Simulation summary

Q: What does DFT-r2SCAN give for Sn₂GaAlBa₂H₂ (P3m1) ([0001] axis strained uniaxially by +1.5%)?
A: The CBM effective mass is 0.07 m0.

Task: estimate the DFT-HSE06 result for Sc4AgNi2Cd (R-3m) (on the lattice of Sc4AgNi2Zn).
Answer: calculated energy gap 0.0 eV

Task: estimate the DFT-r2SCAN result for nickel tungsten oxide (NiWO₄) (P2/c) (+1% (010) biaxial strain).
Answer: unit-cell edge length a 4.632 Å, b-axis lattice constant 5.611 Å, unit-cell edge length c 4.969 Å, calculated density 7.883 g/cc, mean nearest-neighbour (NN) spacing 1.889 Å and shortest center-to-vertex distance in the O coordination polyhedron 1.814 Å
When NiWO4 (P2/c) is measured, a = 4.6, b = 5.666, c = 4.912 Å (powder X-ray diffraction, on the paper's own axes).

Task: estimate the DFT-r2SCAN result for CrTiNb₂N₄ (Imma).
Answer: ΔEf -1.2 eV atom⁻¹

Q: What does MACE-MPA-0 (machine-learned potential) give for germanium(IV) oxide (GeO₂) (Ama2)?
A: The cell volume per atom is 17 Å³ per atom.
When GeO2 (P42/mnm) is measured, the volume is 9.20 Å³/atom (diffraction).

Task: estimate the PET-OMat-S (machine-learned potential) result for Sn₂Ni₃Cu₂ (C2/m) (-0.75% (001) biaxial strain).
Answer: strain energy 0.745 meV atom⁻¹ and mean in-plane stress (negative in compression) -0.961 GPa

Q: What does DFT-PBEsol give for TiIn₂CoO₆ (R3) (+1.5% (0001) biaxial strain) (remark: doubtful: the gap is so narrow that the bands may be inverted)?
A: The directionally averaged hole effective mass (harmonic mean) is 4.431 m0.

Q: What does PET-OMat-S (machine-learned potential) give for NiPd₂TiGe₂ (P4̄m2)?
A: The elastic stiffness c11 is 121.1 GPa, the elastic stiffness c12 is 138.4 GPa, the elastic stiffness c13 is 128.8 GPa, the elastic stiffness c33 is 213.2 GPa and the elastic stiffness c44 is -70.39 GPa.

Task: estimate the DFT-HSE06 result for Sr2PtCd (R3m).
Answer: calculated energy gap 0.0 eV

Task: estimate the DFT-r2SCAN result for AlGaIn₂O₆ (Cm) ((010) plane strained biaxially by +1%, remaining dimensions unchanged).
Answer: strain energy 2.069 meV atom⁻¹ and mean in-plane stress (negative in compression) 3.268 GPa

Task: estimate the rSCAN result for AlB2-type niobium diboride (+3.6% (101̄0) biaxial strain).
Answer: average DOS within approximately ±0.2 eV of the Fermi level 0.378 states/eV per atom and mean carrier speed at the Fermi energy 7.736 10⁵ m/s

Q: What does OFR2 give for γ-lead tetragermanate ([100] axis strained uniaxially by +3.6%) (remark: doubtful)?
A: The CBM effective mass is 1.48 m0.